First-principles data

We ran r²SCAN on triclinic Fe8HfSe15 (P1, #1) and found that its bulk modulus is 42 GPa.
We ran r2SCAN0 on Ca7Cd(O2)8 (P1) and found that its net moment is 0.00 μB/atom.
When a (1 1 3)-oriented orthorhombic CaGa2Se4 surface (Fddd, #70) is calculated with r²SCAN, the surface energy is 0.43 J/m2.
When RhSnS (P21/c) is calculated with r²SCAN, the density is 7.49 g/cm³, the energy above competing phases is -5 meV/atom and the cohesive energy is 4.49 eV/atom.
We ran r²SCAN on a (1 0 1)-oriented orthorhombic Mn5Ir surface (Cmmm, #65) and found that its surface energy is 2.04 J/m2.
When a (1 0 -2)-oriented monoclinic Bi3SbTe6 surface (P2_1/m, #11) is calculated with r2SCAN+rVV10, the semilocal electron affinity is 4.39 eV and the semilocal ionisation energy is 5.14 eV.
When a (1 0 3)-oriented orthorhombic Tc3FeAl4 surface (Pmma, #51) is calculated with r²SCAN, the work function is 4.21 eV.
We ran derived from HSE06, and from the study of self-trapping (r2SCAN+rVV10, with the carrier's self-interaction removed), with any spin-orbit correction on scheelite ErVO4 (remark: 4f levels left out) and found that its calculated band gap, with any spin-orbit shift, less the depth of the self-trapped hole's level is 3.29 eV.
When a neutral cadmium vacancy defect (VCd) in trigonal ordered Mg0.8Cd0.2Te (P3m1, #156) (Cd-rich) is calculated with r2SCAN+rVV10, the defect formation energy is 3.15 eV.
When tetragonal GaTiTaO6 (P4_2nm, #102) is calculated with r2SCAN+rVV10, the energy of formation is -2.93 eV/atom.
When orthorhombic Li2MgGeO4 (Pmn2_1, #31) (spin polarization neglected) is calculated with r2SCAN+U, the energy of formation is -2.43 eV/atom.
When a (2 1 9)-oriented tetragonal Nb4W5 surface (I4/mmm, #139) is calculated with r²SCAN, the surface energy is 3.29 J/m2.
When monoclinic HfTi2N3 (C2/m, #12) is calculated with r²SCAN, the density is 8.50 g/cm³, the energy above competing phases is 26 meV/atom, the cohesive energy is 6.92 eV/atom and the states at Fermi level is 0.36 per eV per atom.
When ZnGaON (Pmc21) is calculated with the study of doping limits (r2SCAN, against HSE06's band edges), the n-type doping limit below the conduction-band bottom is -0.38 eV, the p-type doping limit above the valence-band top is 1.55 eV and the lower doping limit is -0.38 eV.
We ran r²SCAN on the (001) surface of Zr4Cu3 (I4/mmm) (remark: on the Zr side of (001), with the saddle 0.85 eV below the gas) and found that its barrier to splitting gaseous H2O in r2SCAN is 0.00 eV.
We ran r²SCAN on a (20-21)-oriented hexagonal Li2O2 surface (P6_3/mmc, #194) and found that its surface energy is 0.81 J/m2.
When cubic Mg2Ge3O8 (P4_332, #212) is calculated with r²SCAN, the bulk modulus is 149 GPa.
When a neutral carbon vacancy defect (Va(C)) in rock-salt VC is calculated with r²SCAN, the change of the net moment by a vacancy is 0.00 μB.
We ran HSE06 on monoclinic Mg2As2O7·2H2O (P2_1/c, #14) and found that its calculated least direct gap is 5.85 eV.
We ran r²SCAN on an oxygen interstitial defect (O(i)) in orthorhombic TaNb2B4 (Immm, #71) and found that its binding energy of one added O atom is -0.27 eV, its volume that one added O atom takes up is 10.0 Å³ and its change of the cell's net moment with one O atom added is 0.00 μB.
We ran r2SCAN, against HSE06's band edges on antimony replacing sulfur (SbS) in monoclinic Ag2HgSiSeS3 (Cm, #8) and found that its defect's donor level, below the conduction-band bottom is 0.82 eV, its defect's acceptor level, above the valence-band top is 1.12 eV and its defect's deepest level, from the nearer band edge is 0.52 eV.
When Ru5ZnGe4 (P4/mmm) is calculated with r²SCAN, the density is 10.55 g/cm³, the energy above competing phases is 42 meV/atom, the cohesive energy is 5.05 eV/atom and the states at Fermi level is 0.33 per eV per atom.
When rhombohedral Sc4C2As (R-3m, #166) is calculated with r²SCAN (remark: the magnetic order is undecided), the largest atomic moment is 0.05 μB, the magnetisation is 0.05 T and the size of the spin polarisation at Fermi level is 36 %.
As measured, CaTiO3 (I4/mcm) has a volume of 11.76 Å³/atom (298 K, diffraction). We ran r2SCAN+rVV10 on tetragonal CaTiO3 and found that its volume is 11.1 Å³/atom.